Computed values

With DFT-LDA, we obtain for BAl$_{3}$P$_{2}$As$_{2}$ [Pmm2] an atomic volume of 18.9 Å³ per atom.

With r2SCAN+SOC, we obtain for MgInAlTe$_{4}$ [I$\bar{4}$] (+2% uniaxial strain along [100]) an atomic volume of 34.6 Å³ per atom.

With r2SCAN+rVV10, we obtain for Nb$_{6}$PtAg [Pm$\bar{3}$] an atomic volume of 17.6 Å³ per atom.

With r2SCANh+SOC, we obtain for ordered Ba0.5Sr0.5SeO3 [R-3] an atomic volume of 17.9 Å³ per atom.

With r2SCAN-L, we obtain for HfRh$_{2}$Cu [Fm$\bar{3}$m] an atomic volume of 15.0 Å³ per atom.

With r2SCAN meta-GGA, we obtain for magnesium selenide [R3m] (+1.6% uniaxial strain along [1-100]) an atomic volume of 26.3 Å³ per atom.

With r2SCAN meta-GGA, we obtain for Zr$_{2}$RuCo$_{3}$ [R$\bar{3}$m] (remark: doubtful: the cells may be in different spin or electronic states, so their differences needn't come from the stated change) an atomic volume of 14.1 Å³ per atom.

Calculations on Sn3Ge3Se2Te4 [Cm] (at 4.5 GPa) with rVV10 yield an atomic volume of 27.2 Å³ per atom.

Calculations on YGaN$_{2}$ [I$\bar{4}$2d] with DFT-LDA yield an atomic volume of 12.8 Å³ per atom.

Calculations on ordered Hf$_{0.5}$Ti$_{0.5}$W$_{2}$ [F$\bar{4}$3m] with r2SCAN meta-GGA yield an atomic volume of 17.7 Å³ per atom.

Calculations on In$_{3}$SbSe$_{2}$ [Immm] (at 0.5 GPa) with r2SCAN+rVV10 yield an atomic volume of 25.5 Å³ per atom.

With GGA-PBEsol, we obtain for niobium(II) sulfide [P$\bar{6}$m2] (+2% biaxial strain in the (10-10) plane) an atomic volume of 15.5 Å³ per atom. Experiment gives unstrained NbS (P-6m2) a volume of 15.55 Å³/atom (diffraction).

With r2SCAN meta-GGA, we obtain for Hf$_{2}$SnGeO$_{8}$ [C222] an atomic volume of 13.0 Å³ per atom.

With DFT-LDA, we obtain for Ti$_{2}$V [P$\bar{3}$m1] an atomic volume of 14.7 Å³ per atom.

Calculations on Cs2Pd3Se4 [Fmmm] with BEEF-vdW yield an atomic volume of 31.4 Å³ per atom.

With DFT-LDA, we obtain for indium(II) oxide [I4/mmm] an atomic volume of 17.6 Å³ per atom.

With GGA-PBEsol, we obtain for AuZnGa [P-62m] an atomic volume of 16.3 Å³ per atom.

With PBEsol+U, we obtain for MgZn$_{2}$O$_{3}$ [I$\bar{4}$m2] (-2% biaxial strain in the (001) plane) an atomic volume of 11.3 Å³ per atom.

With GGA-PBEsol, we obtain for ordered MgS$_{0.2}$Te$_{0.8}$ [Imm2] an atomic volume of 30.8 Å³ per atom.

Calculations on Ga$_{5}$AlP$_{4}$As$_{2}$ [P3m1] with MACE-MPA-0 (machine-learned potential) yield an atomic volume of 21.7 Å³ per atom.

With GGA-PBEsol, we obtain for zinc silicon nitride [R3m] (at 9 GPa) an atomic volume of 10.0 Å³ per atom.

Calculations on Zr$_{3}$S$_{5}$Se [R3] with vdW-DF2 yield an atomic volume of 25.5 Å³ per atom.

Calculations on Y2ScInN4 [Cmmm] (-1% uniaxial strain along [010]) with optB88-vdW yield an atomic volume of 13.6 Å³ per atom.

With GGA-PBEsol, we obtain for Rb4HCl3 [Cmmm] (at 6 GPa) an atomic volume of 26.5 Å³ per atom.